BaThO3 (Pm-3m): calculated and measured properties

Volume
- calculated, DFT-r2SCAN: 19.14 Å³/atom
- calculated, DFT-HSE06: 19.02 Å³/atom
- lab: 17.98 Å³/atom (diffraction)

Density
- calculated, DFT-HSE06: 7.29 g/cm³
- calculated, DFT-r2SCAN: 7.24 g/cm³
- lab: 7.63 g/cm³ (cubic perovskite, theoretical density)